[Stillinger-Weber (force field)] Cd2Hg2ZnS5 (#44): volume = 23.8 Å³/atom
[r2SCAN meta-GGA] CuAu-type CuGaSe2: volume = 21.8 Å³/atom; vs measured: CuGaSe2 (I-42d): volume = 21.76 Å³/atom (293 K, diffraction)
[r2SCAN meta-GGA] wurtzite GaP (P63mc), +1.5% biaxial strain in the (10-10) plane: volume = 20.7 Å³/atom; vs measured: unstrained GaP (F-43m): volume = 20.24 Å³/atom (diffraction)
[MS-PBEl] HfCuNiAl (#216): volume = 14.1 Å³/atom
[HSE06 hybrid DFT] LuZr2NbO8 (#82): volume = 11.5 Å³/atom
[PET-OMat-S (machine-learned potential)] Y3NbRu4 (P4/mmm): volume = 18.8 Å³/atom
[vdW-DF3-opt2] thortveitite-type Y2Si2O7, biaxial ε∥ = +1.5%, (100) plane: volume = 13.3 Å³/atom; vs measured: unstrained Y2Si2O7 (C2/m): volume = 12.92 Å³/atom (280 K, diffraction)
[r2SCANh+SOC] BiInO3 (#8): volume = 16.1 Å³/atom; vs measured: BiInO3 (Pna21): volume = 13.99 Å³/atom (diffraction)